First-principles data

SCAN+rVV10 predicts that ordered In0.75Al0.25P in No. 25 has a calculated lowest direct band-gap energy E_dir of 1.545 eV. In experiments on In0.75Al0.25P (alloy, P63mc), the band gap is 2.05 eV (nanostructure, 300 K, cathodoluminescence).

CAM-B3LYP+SOC gives LaSc5O9 in No. 8 (-2.4% uniaxial strain along [010]) a calculated lowest direct band-gap energy E_dir of 8.089 eV.

DFT-HSE06 gives Ca2CdBi2 in No. 36 (on the lattice of Sr2CdBi2) a calculated lowest direct band-gap energy E_dir of 0.313 eV.

HISS gives Ca4TeSF4 in No. 12 (on the lattice of Ca4SeSF4) a calculated lowest direct band-gap energy E_dir of 3.522 eV.